Calculated properties

## LaYGa$_{2}$O$_{6}$ (P4/mmm)
MACE-MPA-0 (machine-learned potential) results
formation energy from the elements: -2.68 eV atom⁻¹

## L12 Ni$_{3}$Fe
PBE results
remark: without LO-TO splitting
highest Γ-point phonon frequency: 270 1/cm

## Na2H2SbCl (Pm), at 3 GPa
PBE results
volume: 18.8 A^3/atom

## LiAlNbP$_{3}$ (Ama2)
PET-MAD-S 1.6 (machine-learned potential) results
remark: doubtful: it relaxed to a cell whose proportions differ from the given one's by over 8%; without LO-TO splitting
highest Γ-point phonon frequency: 410 1/cm

## Ge (I4/mmm), started as Immm
PBEsol results
volume: 18.3 A^3/atom
lab value: Ge (Fd-3m): volume = 22.63 Å³/atom (298 K, diffraction)

## 3C-SiC (F-43m)
B3LYP results
computed lowest direct band-gap energy E$_{dir}$: 6.404 eV
lab value: smallest direct gap = 6.0 eV (3C, 298 K)

## CsHgMoS$_{4}$ (F$\bar{4}$3m)
PET-OMat-S (machine-learned potential) results
lowest Γ-point phonon frequency excluding acoustic modes (imaginary reported as negative): -88.16 1/cm

## Nb$_{3}$CrO$_{8}$ (Immm)
PBE results
volume: 11.5 A^3/atom

## Ti5C2N3 (I4/mmm), +1% biaxial strain in the (110) plane
PBE results
near-Fermi-level density of states (DOS, window half-width ≈ 0.2 eV): 0.343 states/eV per atom
energy difference ΔE with respect to the unstrained lattice: 3.763 meV/atom
average in-plane normal stress (+ tensile, − compressive): 5.826 GPa

## SnCaHf$_{2}$O$_{6}$ (Amm2)
vdW-DF results
average electron effective mass: 0.88 m₀

## Ag$_{2}$CuIn (P3m1)
PET-MAD-S 1.6 (machine-learned potential) results
volume: 17.4 A^3/atom

## PbSi$_{4}$C$_{5}$ (R3m)
PBE results
directionally averaged hole effective mass (harmonic mean): 0.615 m₀

## TiPtIr2Si4 (Pm)
PBE results
near-Fermi-level density of states (DOS, window half-width ≈ 0.2 eV): 0.422 states/eV per atom

## α-bismuth iron oxide, +2% axial strain in the [0001] direction
PBEsol results
remark: not the ground state; doubtful
volume: 11.7 A^3/atom
lab value: unstrained BiFeO3 (R3c): volume = 12.47 Å³/atom (295 K, diffraction)

## Ca2ZrHfO6 (I4/m)
r2SCAN results
computed lowest direct band-gap energy E$_{dir}$: 4.494 eV

## ordered Sn$_{0.25}$Ge$_{0.125}$Si$_{0.625}$ (Cm), +2.4% axial strain in the [001] direction
PBE results
volume: 24.7 A^3/atom

## zinc-blende Si$_{0.5}$Ge$_{0.5}$ (F$\bar{4}$3m), [110], [001] shear strain component = +1.12%
Tersoff (force field) results
remark: without LO-TO splitting
highest Γ-point phonon frequency: 449 1/cm
lab value: Si0.5Ge0.5 (diamond-type random alloy, Fd-3m): highest zone-centre phonon = 490 cm⁻¹ (film, 300 K, Raman scattering)

## ordered Mg$_{0.125}$Cd$_{0.125}$Zn$_{0.75}$O (Cm), +1% biaxial strain parallel to (001)
PBEsol results
average electron effective mass: 0.14 m₀

## PdPtCo2O4 (P2/m), +0.75% biaxial strain in the (010) plane
PBE results
longest center-to-vertex distance in the Pd coordination polyhedron: 2.034 Å
lattice strain perpendicular to the (010) planes: -0.597 %

## FeNiB (Ima2), +2.4% axial strain in the [010] direction
LDA results
near-Fermi-level density of states (DOS, window half-width ≈ 0.2 eV): 0.782 states/eV per atom
spin polarization near the Fermi level: -43.34 %
highest spin moment of any atom: 2.104 μ_B

## α-elemental iron
rev-vdW-DF2 results
elastic modulus C$_{12}$: 160.6 GPa
elastic modulus C$_{44}$: 114.1 GPa
highest spin moment of any atom: 2.122 μ_B
ν (Hill average): 0.303
speed of sound (longitudinal, polycrystalline): 6.311 km s⁻¹
transverse wave speed c$_{T}$ in a polycrystalline solid: 3.356 km s⁻¹
lab value: C12 = 136 GPa (bcc, single crystal, 300 K, adiabatic), C44 = 117 GPa (bcc), ordered moment = 2.2 μB (for Fe, polarized neutron diffraction), Poisson's ratio = 0.29 (Armco iron), longitudinal speed of sound = 5960 m/s (298 K, Armco iron), transverse speed of sound = 3.25 km/s (bcc, 298 K)

## zinc-blende GaAs (F-43m)
PBEsol results
bulk modulus B$_{0}$: 70 GPa
lab value: bulk modulus = 75.5 GPa

## ordered CdSe$_{0.5}$Te$_{0.5}$ (Cm), +2% biaxial strain parallel to (001)
HSE06@PBE results
computed band gap: 1.13 eV

## IrRh$_{2}$Co$_{9}$ (P$\bar{6}$2m), +0.75% biaxial strain parallel to (0001)
PBEsol results
net magnetization: 1.38 μB/atom